DFT results

Crystal & Symmetry & System & Theory & Remark & Result & measured \\
\hline
Nb2CN & I4/mmm & - & DFT (LDA) & doubtful: it includes the strain energy of another functional's geometry & energy relative to the P4/nmm order -5.903 meV/atom & - \\
Na & Im-3m & - & SevenNet-0 (machine-learned potential) & - & volume 37.2 Å³ per atom & volume = 37.98 Å³/atom (78 K, diffraction) \\
ZnMnV & Ama2 & - & DFT-PBEsol & - & volume 12.4 Å³ per atom & - \\
Zn$_3$PBi & Pmm2 & (001)-plane biaxial strain: +0.8% & MACE-MPA-0 (machine-learned potential) & - & energy relative to the unstrained cell 0.349 meV/atom; mean in-plane stress, positive in tension 0.307 GPa & - \\
ordered Al$_{0.75}$In$_{0.25}$ & Pm$\bar{3}$m & (111)-plane biaxial strain: +1.5% & DFT-PBE & - & density of states within about 0.2 eV of the Fermi level 0.466 states/eV per atom; mean in-plane stress, positive in tension 0.866 GPa & - \\
γ-Ni$_3$Mo & - & - & SCAN & doubtful: it includes the strain energy of another functional's geometry & formation energy -0.05 eV per atom & - \\
Ti$_2$HfBa$_3$O$_9$ & Pmm2 & - & DFT-PBE & - & volume 13.9 Å³ per atom & - \\
SnAl$_2$Ga$_2$O$_8$ & C2/m & (001)-plane biaxial strain: +2% & SevenNet-0 (machine-learned potential) & - & volume 11.6 Å³ per atom & - \\